Calculated properties

Calculations on BaCu2GeS4 (P3121) (+1.6% biaxial strain in the (0001) plane, other dimensions held) with PBEsol yield a calculated lowest direct band-gap energy E$_{dir}$ of 0.941 eV. Experimentally, unstrained BaCu2GeS4 (P3121) has a band gap of 2.47 eV (powder).
With HSE06, we obtain for Mg$_{2}$SeTe (R3m, no. 160) ((0001)-plane biaxial strain: -3.6%) a calculated lowest direct band-gap energy E$_{dir}$ of 2.422 eV, a total energy per atom referenced to zero strain of 19.76 meV/atom and an average in-plane normal stress (+ tensile, − compressive) of -3.022 GPa.
Calculations on silver aluminium diselenide (P-4m2, no. 115) ((001)-plane biaxial strain: +1.5%) with RS-DDH yield a calculated lowest direct band-gap energy E$_{dir}$ of 1.695 eV. Experimentally, unstrained AgAlSe2 (I-42d) has a band gap of 2.55 eV.
With PBE0, we obtain for HfO$_{8}$SiSn$_{2}$ (Imm2, no. 44) a calculated lowest direct band-gap energy E$_{dir}$ of 4.579 eV.
With HSE06, we obtain for BiCdK$_{3}$MgO$_{6}$ (C2, no. 5) (at the lattice parameters of K$_{3}$MgCoBiO$_{6}$) a calculated lowest direct band-gap energy E$_{dir}$ of 3.332 eV.
Calculations on RbKCaH4 (I4mm) (+5.4% shear strain between [001] and [100]) with HSE06 yield a calculated lowest direct band-gap energy E$_{dir}$ of 4.478 eV, a total energy per atom referenced to zero strain of 2.267 meV/atom and a stress in shear of 0.654 GPa.
Calculations on strontium metatantalate (C2/m, no. 12) (under +1.2% shear between [100] and [010]) with HSE06 yield a calculated lowest direct band-gap energy E$_{dir}$ of 5.832 eV, a total energy per atom referenced to zero strain of 0.324 meV/atom and a stress in shear of 0.589 GPa. Experimentally, unstrained SrTa2O6 (orthorhombic, Pnma) has a band gap of 4.4 eV.
With HSE06, we obtain for Cs2TeI6 (Fm-3m) a calculated lowest direct band-gap energy E$_{dir}$ of 2.334 eV.
With PBEsol, we obtain for monoclinic aluminum orthoniobate (uniaxial strain ∥ [010]: +1.5%) a calculated lowest direct band-gap energy E$_{dir}$ of 3.784 eV.
With PBEsol, we obtain for chalcopyrite GaInP$_{2}$ a calculated lowest direct band-gap energy E$_{dir}$ of 1.100 eV. As measured, GaInP2 (alloy, F-43m) has a band gap of 1.9 eV (295 K).
With evGW0@r2SCAN, we obtain for silver(I) metaphosphate (C2/m, no. 12) a calculated lowest direct band-gap energy E$_{dir}$ of 2.441 eV.
Calculations on Ge2As2Te5 (P-3m1) (-1.6% biaxial strain in the (10-10) plane) with B1WC (remark: doubtful) yield a calculated lowest direct band-gap energy E$_{dir}$ of 0.816 eV.
Calculations on Pb2CdI6 (P-31m) (-0.75% biaxial strain in the (0001) plane) with DD-RSH-CAM yield a calculated lowest direct band-gap energy E$_{dir}$ of 3.826 eV.
Calculations on BaSnSr (F-43m, no. 216) with HSE12 yield a calculated lowest direct band-gap energy E$_{dir}$ of 0.867 eV and a directional harmonic mean hole mass ⟨1/m$_{h}$*⟩⁻¹ of 0.549 m_0.
Calculations on NaTlO (R-3m) with HSE06+D3 yield a calculated lowest direct band-gap energy E$_{dir}$ of 2.379 eV.
Calculations on Ba$_{2}$O$_{3}$Sr (Cmcm, no. 63) (under an applied pressure of 1.5 GPa) with r²SCAN yield a calculated lowest direct band-gap energy E$_{dir}$ of 3.122 eV.
With MS1, we obtain for YLuO2H2 (P-4m2) (on the lattice of LaYO2H2) a calculated lowest direct band-gap energy E$_{dir}$ of 4.249 eV.
With HSE06, we obtain for CdS$_{5}$Zn$_{4}$ (R3m, no. 160) a calculated lowest direct band-gap energy E$_{dir}$ of 2.743 eV. Measurements on CdS5Zn4 (alloy, F-43m) find a band gap of 3.25 eV (film, 190 nm, optical absorption).
Calculations on Al$_{3}$Ga$_{2}$N$_{5}$ (R3m, no. 160) ((0001)-plane biaxial strain: -3.6%) with mBJ yield a calculated lowest direct band-gap energy E$_{dir}$ of 3.996 eV. Experimentally, Al3Ga2N5 (alloy, P63mc) has a band gap of 5.0 eV (film, 10 K, band-edge photoluminescence peak).
Calculations on wurtzite BeSe (P63mc) with HSE06+D3(BJ) yield a calculated lowest direct band-gap energy E$_{dir}$ of 5.048 eV. Experimentally, BeSe (zincblende, F-43m) has a smallest direct gap of 5.5 eV (direct gap at zone centre).
With DD-RSH-CAM, we obtain for BeHgS$_{4}$Zn$_{2}$ (R3m, no. 160) (+1.5% uniaxial deformation along [1-100], cell otherwise fixed) a calculated lowest direct band-gap energy E$_{dir}$ of 2.438 eV.
Calculations on O$_{4}$Sn$_{3}$Zn (Pmm2, no. 25) with TASK yield a calculated lowest direct band-gap energy E$_{dir}$ of 2.721 eV.
Calculations on magnesium zirconium trioxide (R32, no. 155) with DSH yield a calculated lowest direct band-gap energy E$_{dir}$ of 6.462 eV.
With GW (G0W0@HSE06), we obtain for BiInO$_{6}$SbSc (R3, no. 146) (under an applied pressure of 2 GPa) a calculated lowest direct band-gap energy E$_{dir}$ of 4.760 eV.